Simulation summary

According to HSE, Sr₃PdO₄ in Pmm2 has a calculated band gap of 1.92 eV.
According to r²SCAN, Be₂SnSiAs₄(010) in Pc has an ionization energy of 5.13 eV.
According to r²SCAN+U+rVV10, TiSnF₈ in P2₁ has a density of 3.50 g/cm³ and an energy above competing phases of 44 meV/atom.
At the r²SCAN+rVV10 level, Cd₃AsTe₂ in Cmc2₁ shows a density of 5.78 g/cm³, an energy above competing phases of 138 meV/atom, a cohesive energy of 2.26 eV/atom and a states at Fermi level of 0.53 per eV per atom.
According to r²SCAN, thallium perrhenate in I4₁/amd has a volume of 20.9 Å³/atom. Measurements on TlReO4 (P21/c) find a volume of 18.22 Å³/atom (diffraction).
At the r²SCAN+rVV10 level, the (0001) surface of K2Sc6Te9 in P-31m shows a work function of 1.04 eV.
At the HSE level, Be2SiO4 in P-1 shows a calculated least direct gap of 7.14 eV. Experiment gives Be2SiO4 (R-3) a band gap of 8.5 eV (single crystal, 300 K, estimate from VUV reflection and luminescence excitation spectra).
At the r²SCAN level, Na₂IrN in P-3m1 shows a volume of 17.6 Å³/atom.
At the r²SCAN level, ZrAgZn in P6₃/mmc shows a density of 8.30 g/cm³, an energy above competing phases of 40 meV/atom, a cohesive energy of 3.52 eV/atom and a states at Fermi level of 0.46 per eV per atom.
According to r²SCAN+rVV10, Zr₆ZnSb in Fm-3m has a bulk modulus of 107 GPa.
According to r²SCAN, the (111) surface of RhAsSe in P213 (remark: may be polar) has a surface energy of 1.42 J/m2.
According to r²SCAN, NbNi₄IrCuTe₂ in C2/m has a shear modulus of 60 GPa and a Young's modulus of 154 GPa.
At the r²SCAN level, Ti2CuO in P4/nmm shows a shear modulus of 79 GPa and a Young's modulus of 208 GPa.
At the r²SCAN level, Y₃Pd₄(41-50) in R-3 shows a surface energy of 1.28 J/m2.
At the HSE06+D3 level, Cd₂SiTe₄ in I-4 shows a calculated least direct gap of 1.90 eV, a calculated band gap with spin-orbit coupling of 1.62 eV, a density of 5.91 g/cm³ and an energy above competing phases of -10 meV/atom.
According to r²SCAN, CsNdTe₂(10-17) in R-3m has a surface energy of 0.30 J/m2.